First-principles data

| crystal | symmetry | theory | volume [Å³/atom] | measured |
|---|---|---|---|---|
| alpha-quartz GeO2 | P3121 | PBEsol | 13.6 | volume 13.54 Å³/atom (298 K, diffraction) |
| α-molybdenum diboride | P6/mmm, no. 191 | optB88-vdW | 8.9 | volume 8.14 Å³/atom (diffraction) |
| Pb2CGe | R3m, no. 160 | MACE-MPA-0 (machine-learned potential) | 25.1 | - |
| Pb2Si4C3Ge3 | Cm, no. 8 | PBEsol | 18.4 | - |
| Pd4Ni2SnGe2 | Pm | MACE-MPA-0 (machine-learned potential) | 15.1 | - |
| Ge2N2O | Cmc2_1, no. 36 | SevenNet-0 (machine-learned potential) | 14.3 | volume 13.68 Å³/atom (diffraction) |
| Mg2ZnCd3SSe5 | P3m1, no. 156 | PET-OMAD-S (machine-learned potential) | 25.9 | - |
| Al5GaAs4Sb2 | P1, no. 1 | PBE | 25.6 | - |